{"formula": "SnSi7", "sg": "P-43m", "xc": "DFT (PBE)", "unit-cell parameter a [Å]": 5.612}
{"formula": "CsKTl2O2", "sg": "P-1, #2", "xc": "WC", "computed band-gap energy [eV]": 1.3}
{"formula": "Al4AsP3", "sg": "P-43m, #215", "xc": "DFT-LDA", "remark": "doubtful", "orientationally averaged electronic relative permittivity ε_r,∞": 8.706, "polarization-averaged long-wavelength refractive index": 2.951}
{"formula": "hexagonal lanthanum oxide", "sg": "P-3m1, #164", "case": "Ce_La center, 1/12 substitution", "xc": "DFT (PBEsol)", "total spin magnetic moment of the cell [Bohr magnetons]": 1, "largest on-site spin moment [Bohr magnetons]": 0.777}
{"formula": "HgZn4S5", "sg": "R3m, #160", "xc": "SevenNet-0 (machine-learned potential)", "lowest optical phonon frequency at Γ (imaginary shown as negative) [cm-1]": 31.39}
{"formula": "WSeTe", "case": "W_Te[0] center in a sheet, 36-atom supercell", "xc": "r2SCAN meta-GGA", "remark": "doubtful", "work function [eV]": 4.4}
{"formula": "diamond cubic silicon(110) surface", "case": "film thickness: 3.8 Å, termination: H", "xc": "DFT-LDA", "conduction band minimum below the vacuum level [eV]": 3.2}
{"formula": "PdSn4", "sg": "Ccce, #68", "xc": "r2SCAN meta-GGA", "volume per atom [A^3/atom]": 24, "measured": "volume = 23.55 Å³/atom (diffraction)"}
{"formula": "GeSiO4", "sg": "Pmmm, #47", "case": "Vac_Si[0] center (site 1 of 2), 36-atom simulation cell, with respect to the elemental phases", "xc": "DFT (PBEsol)", "formation energy [eV]": 14.3}
{"formula": "CuAu-type NaBi", "case": "Cd_Bi center, 1/16 substitution", "xc": "DFT (PBEsol)", "unit-cell parameter a [Å]": 3.372, "c-axis lattice parameter [Å]": 4.854, "⟨d⟩ from the doped site to its 12 NNs [Å]": 3.370, "ΔV_atom/V_atom [%]": -0.588}
{"formula": "B2 IrAl(110) surface", "case": "slab thickness = 12.7 Å", "xc": "DFT (PBEsol)", "work function [eV]": 5.1}
{"formula": "zinc-blende copper(I) chloride(110) surface", "case": "slab thickness = 11.2 Å", "xc": "DFT (PBEsol)", "conduction band minimum below the vacuum level [eV]": 3.9}
{"formula": "SiC", "sg": "P3m1", "case": "N substituting for C (site 4 of 5), 1 in 20", "xc": "revPBE", "remark": "doubtful", "total spin magnetic moment of the cell [Bohr magnetons]": 0.124, "largest on-site spin moment [Bohr magnetons]": 0.012}
{"formula": "MnFe3(010) surface", "sg": "C2/m, #12", "case": "slab thickness = 6.0 Å", "xc": "DFT-LDA", "remark": "doubtful", "computed band-gap energy [eV]": 0.0}
{"formula": "B2 NiAl", "sg": "Pm-3m", "xc": "DFT (PBEsol)", "compression modulus [GPa]": 174, "measured": "bulk modulus = 166 GPa"}
{"formula": "β-MoGe2", "sg": "I4/mmm", "xc": "rSCAN", "DOS near E_F (about ±0.2 eV) [states/eV per atom]": 0.168, "average Fermi velocity [10⁵ m/s]": 4.156}